Calculated properties

* Co3PtGeSi3 [R3]: optB86b-vdW (remark: doubtful: the average over energy may be far from the value at the Fermi level itself, and can even change the other way) density of states within about 0.4 eV of the Fermi energy 0.398 states/eV per atom
* tetragonal ordered Zn₀.₅Hg₀.₅Te [P4̄m2]: PBEsol+D3(BJ)-ATM Θ_D (elastic) 169.6 K
* orthorhombic GeSi₂N₄ [Imma], neutral Ge monovacancy, 56 atoms/cell: DFT-PBE calculated widest DOS gap near the Fermi level E_F 1.263 eV
* orthorhombic Mo₃TaW₂Nb₄ [Amm2]: PET-OMat-S (machine-learned potential) ΔH_f -0.1 eV atom⁻¹
* trigonal MoNbS₃Se [P3m1], substitutional As on the Se site, substituted fraction x = 1/4: DFT (LDA) (remark: doubtful: it includes the strain energy of another functional's geometry) substitution energy 1.5 eV
* cubic AgSe [F4̄3m], substitutional Li on the Ag site, substituted fraction x = 1/16: DFT-PBEsol (remark: doubtful: it includes the strain energy of another functional's geometry) substitution energy -1.4 eV
* monoclinic ordered Ga₀.₃₇₅Al₀.₆₂₅Sb [Cm]: DFT (r2SCAN) length of lattice vector a 15.11 Å, b-axis length 8.721 Å, cell length c 7.550 Å, theoretical density 4.668 g/cc, average nearest-neighbor distance 2.665 Å, cell angle beta (conventional cell) 109.5 deg
* tetragonal HfCo₂Si₂ [I4/mmm], (1 0 0) face, 9.3 Å thin film: DFT (r2SCAN) calculated bandgap 0.0 eV
* zinc-blende GaBi [F-43m], Sn substituting for Bi, 1 in 16: DFT-PBEsol density of states within about 0.4 eV of the Fermi energy 0.186 states/eV per atom
* rhombohedral SbGaSe₂Te [R3m], free-standing 2D crystal, 1 layer thick: PBE+D4 cleaving energy 0.5 J/m²
* rhombohedral AlBAs₂ [R3m], (112̄0) face, 9.2 Å thin film: PBE0@PBE calculated smallest direct gap 2.128 eV
* monoclinic Sn₂Ti₃Sb₂ [C2/m]: SevenNet-l3i5 (machine-learned potential) ΔH_f -0.3 eV atom⁻¹
* CaSn3Se4 [Pm-3m]: DFT-PBEsol Hill shear modulus 29.57 GPa, E_VRH 75.26 GPa, stiffness matrix element C11 137.7 GPa, stiffness matrix element C12 13.89 GPa, stiffness matrix element C44 17.13 GPa
* rhombohedral ordered Cd₀.₆Hg₀.₄S [R3m], neutral S antisite on the Hg site (site 1 of 2), 30 atoms/cell: r2SCAN+D4 calculated widest DOS gap near the Fermi level E_F 0.749 eV, calculated HOMO-LUMO gap 0.749 eV
* monoclinic SnVS₂Se₂ [Pm]: PET-OMat-S (machine-learned potential) (remark: doubtful: it includes the strain energy of another functional's geometry) ΔH_f -0.5 eV atom⁻¹
* ZnO, substitutional N on the O site, 5.56% N substitution: DFT-PBEsol largest on-site spin moment 0.232 Bohr magnetons
* zinc-blende AlP [F4̄3m], substitutional Te on the P site, substituted fraction x = 1/16: DFT-PBE calculated widest DOS gap near the Fermi level E_F 1.283 eV, calculated HOMO-LUMO gap 0.000 eV [experimental value: undoped AlP (F-43m): band gap 2.45 eV (300 K, indirect absorption edge)]
* orthorhombic BiCa₄SbO [Cmcm]: DFT (r2SCAN) ΔH_f -1.8 eV atom⁻¹
* tetragonal Al₂CuNi [P4/mmm], neutral Ni antisite on the Al site, 32 atoms/cell: DFT-PBE average outward displacement of the defect's nearest neighbors -0.019 Å, largest displacement of a host atom 0.163 Å
* alpha-PbO [P4/nmm]: rev-vdW-DF2 ΔH_f -1.2 eV atom⁻¹ [experimental value: formation enthalpy -217.3 kJ/mol, or -1.126 eV/atom (litharge, 298 K)]
* monoclinic ordered GaP₀.₅As₀.₅ [Cm]: DFT (r2SCAN) length of lattice vector a 13.03 Å, b-axis length 3.930 Å, cell length c 6.807 Å, cell angle beta (conventional cell) 100.0 deg
* HfO2, (001) film, about 8 Å thick, with Ge for the outermost Hf: RPBE VBM depth below vacuum 6.9 eV
* rhombohedral ordered Hf₀.₂Ti₀.₈N [R3̄m], neutral Hf monovacancy, 40 atoms/cell: DFT (r2SCAN) average outward displacement of the defect's nearest neighbors 0.062 Å, largest displacement of a host atom 0.088 Å
* rhombohedral ordered In₀.₈Ga₀.₂Sb [R3m], neutral native Sb interstitial, 30 atoms/cell: DFT-PBEsol density of states within about 0.4 eV of the Fermi energy 0.109 states/eV per atom